DFT results

Ga2Mg3Rh(010) surface [Immm], 8.8 Å thick by r²SCAN+SOC (remark: doubtful: it includes the strain energy of another functional's geometry) => surface energy 1.03 J/m²
CdCu2GeTe4 [I-42m], gold-for-copper substitution, 1-in-8 replacement by r²SCAN+SOC (remark: doubtful: it includes the strain energy of another functional's geometry) => substitution energy 0.35 eV
OZr3, (10-10) slab, roughly 8 Å in thickness, outermost O sites occupied by N by r²SCAN => density of states within about 0.2 eV of the Fermi level 0.717 states/eV per atom
MoS4W [Cm], phosphorus-for-sulfur substitution (site 1 of 4), 1-in-24 replacement by r²SCAN+D3(BJ) => computed widest gap near the Fermi level 0.794 eV, computed gap between filled and empty levels 0.000 eV [experiment: undoped MoS4W (alloy, P63/mmc): band gap = 1.4 eV (photoluminescence at ambient conditions)]
AcHO2(100) surface [P21], 4.2 Å thick by HSE06 => ionization potential 5.40 eV
Mg2S7SeZn6 [Cm], neutral magnesium vacancy defect (site 2 of 2), 32-atom supercell by r²SCAN (remark: doubtful: the moment doesn't fit the electron count, so bands are partly filled on this k-mesh) => net spin moment of the cell 1.853 μB, largest spin moment on one atom 0.388 μB
BaIn4P4Sr [P2/m] by LDA => volume 26.0 Å³ per atom
AgCrPd14 [P4/mmm], neutral palladium vacancy defect (site 4 of 5), 32-atom supercell by HSEsol => density of states within about 0.4 eV of the Fermi level 0.619 states/eV per atom, spin polarisation near the Fermi level -57.99 %, net spin moment of the cell 0.517 μB, largest spin moment on one atom 3.534 μB
P3Pd2Pt2Sr2(100) surface [I-4m2], 4.2 Å thick by r²SCAN => mean distance to the nearest neighbour 2.459 Å, distance between the film's outermost nuclei 2.784 Å, shortest distance between two atoms 2.262 Å
fergusonite NbO4Y, strontium-for-niobium substitution, 1-in-4 replacement by PBEsol => net spin moment of the cell 3 μB, largest spin moment on one atom 0.538 μB
BiSb3SeTe5 [Cm] by r²SCAN+D3(BJ) => mean spacing of the layers 10.26 Å
Ga2In2O8Sn [P-1] by r²SCAN => lattice constant a 3.164 Å, lattice constant b 6.039 Å, lattice constant c 8.706 Å
cinnabar-type HgSe, manganese-for-mercury substitution, 1-in-12 replacement by sX-LDA => computed widest gap near the Fermi level 1.025 eV, computed gap between filled and empty levels 1.025 eV, net spin moment of the cell 5 μB, largest spin moment on one atom 4.694 μB [experiment: undoped HgSe (F-43m): band gap = 0.0 eV (zero-gap material)]
Al2Ga2P3Sb [P3m1], neutral aluminum-on-antimony antisite, 32-atom supercell, referenced to the pure elements by LDA (remark: doubtful: it includes the strain energy of another functional's geometry) => formation energy 0.93 eV
As3Ga2In3Sb2 [Imm2] by PBEsol => lowest optical phonon at the zone centre (negative if imaginary) 30.40 cm⁻¹
Ag2Al9Ca3 [C2/m], germanium-for-aluminum substitution (8-fold site), 1-in-18 replacement by r²SCAN => substitution energy 0.26 eV